At the DFT-PBEsol level, α-IO$_{7}$Sb$_{5}$ (remark: it relaxed far from the starting structure) shows a calculated energy gap of 2.42 eV. Measurements on it find an optical gap of 3.3 eV (2MC, single crystal, 298 K, optical absorption edge).

At the r2SCAN0 level, YAG (Al$_{5}$O$_{12}$Y$_{3}$) (No. 230) shows a calculated energy gap of 7.39 eV. Measurements on it find a band gap of 8.0 eV.

At the BLYP level, pyrite-type SiP2 (Pa-3) shows a calculated energy gap of 0.00 eV. Measurements on SiP2 (phase not stated) find a band gap of 2.0 eV.

At the RPBE level, CCuNS (No. 61) shows a calculated energy gap of 2.33 eV. When CCuNS (phase not stated) is measured, the band gap is 3.6 eV.